DFT (PBE) run on TiIrO4 [Cmmm], (010) surface, 6.5 Å film finished: surface energy γ = 0.76 J m-2
HSE06@PBE run on HfS3 [P21/m] finished: calculated minimum direct band gap = 2.055 eV [measured: HfS3 (monoclinic ZrSe3-type, P21/m): smallest direct gap 2.3 eV (nanostructure, UV-vis-NIR absorption)]
DFT (LDA) run on LuLa3N4 [Pm-3m] (remark: doubtful: the cell and its end members may not have kept one structure) finished: ΔH_mix relative to LuN (Fm-3m) and LaN (Fm-3m) = 133.9 meV per atom
PBE+D3(BJ) run on CuI [P3m1], sheet, 4 layers (remark: doubtful) finished: ionization potential = 4.73 eV [measured: CuI (F-43m): ionisation energy 6 eV (photoemission threshold)]
DFT (PBEsol) run on Pd2GeSi [Pmn21] finished: D(E) averaged from about 0.2 eV below to about 0.2 eV above EF = 0.268 states/eV per atom
DFT (PBEsol) run on SnZrHf2Sr4O12 [P2/m] finished: volume = 13.5 Å³ per atom
DFT (LDA) run on TiHg4GeSe8 [C2], neutral vacant mercury site (Vac_Hg) (site 2 of 3), pure-element reservoirs, 28-atom supercell (remark: doubtful: it includes the strain energy of another functional's geometry) finished: formation energy E_f = 2.00 eV
DFT (PBE) run on AlGa5N6 [P31m], carbon incorporated on the nitrogen sublattice (C_N) (site 1 of 3), doped with 16.7% carbon (remark: doubtful) finished: total spin magnetic moment of the cell = 0.142 μ_B, maximum local spin moment = 0.033 μ_B
LDA+U run on SnZrMn2O6 [R3] (remark: not the ground state) finished: maximum local spin moment = 4.482 μ_B
DFT (PBE) run on FeNi [R-3m], (11-20)-oriented surface, 6.2-Å-thick slab finished: E_vac − EF = 3.79 eV
Stillinger-Weber (force field) run on wurtzite ZnS, (10-10)-oriented surface, 9.8-Å-thick slab finished: surface energy γ = 1.03 J m-2
PET-OMAD-S (machine-learned potential) run on Al4GaPAs4 [R3m], (11-20)-oriented surface, 6.0-Å-thick slab finished: surface energy γ = 0.83 J m-2
DFT (PBE) run on ordered Hf0.5Ti0.5Si [P21/m], (0 1 0)-oriented surface, 5.5-Å-thick slab finished: surface energy γ = 1.88 J m-2
PBE+D3 run on Al5P4As [I-4], neutral Al interstitial, 40-atom cell, from the pure elements (remark: doubtful: it includes the strain energy of another functional's geometry) finished: formation energy E_f = 3.75 eV
DFT (LDA) run on ScLa3O6 [R3] (remark: doubtful: it includes the strain energy of another functional's geometry) finished: formation energy = -3.72 eV atom⁻¹
DFT (PBE) run on ordered Hf0.5Ti0.5N [P4/mmm], (1 1 0)-oriented surface, 8.8-Å-thick slab finished: D(E) averaged from about 0.2 eV below to about 0.2 eV above EF = 0.497 states/eV per atom
DFT (PBE) run on CuBiSeO [P4/nmm], antimony incorporated on the selenium sublattice (Sb_Se), substituted fraction x = 1/8 finished: calculated electronic gap between occupied and empty levels = 0.000 eV
PET-OMat-S (machine-learned potential) run on ilmenite-type LiNbO3 [R-3] finished: bulk elastic modulus = 79 GPa [measured: LiNbO3 (trigonal, R3c): bulk modulus 117.38 GPa (single crystal, 298 K, Hill average of single-crystal constants, adiabatic, ultrasonic pulse)]
rev-vdW-DF2 run on ordered Cd0.4Zn0.6S [R3m], (11-20)-oriented surface, 6.0-Å-thick slab (remark: doubtful: it includes the strain energy of another functional's geometry) finished: surface energy γ = 0.53 J m-2
MACE-MPA-0 (machine-learned potential) run on monoclinic ZrO2 [P21/c], (001) surface, 8.0 Å film finished: surface energy γ = 1.03 J m-2 [measured: ZrO2 (monoclinic, P21/c): mean surface energy 3.4 J/m² (surface enthalpy, anhydrous surface, averaged over facets, calorimetry on nanoparticles)]
r2SCAN+D3(BJ) run on ordered GaSe0.5S0.5 [Cm], 2D sheet, N = 2 layers finished: calculated minimum direct band gap = 2.193 eV
PET-MAD-S 1.6 (machine-learned potential) run on ordered Ge0.625Si0.375 [Cm], neutral vacant germanium site (Vac_Ge) (site 1 of 5), silicon-rich, 32 atoms/cell finished: formation energy E_f = 3.08 eV
DFT (r2SCAN) run on Ag3AsO4 [P-43n] finished: D(E) averaged from about 0.4 eV below to about 0.4 eV above EF = 0.252 states/eV per atom
DFT (PBEsol) run on ordered Hf0.5Ti0.5O2 [C2/m], (1 0 0)-oriented surface, 5.0-Å-thick slab finished: electron affinity (EA) = 3.25 eV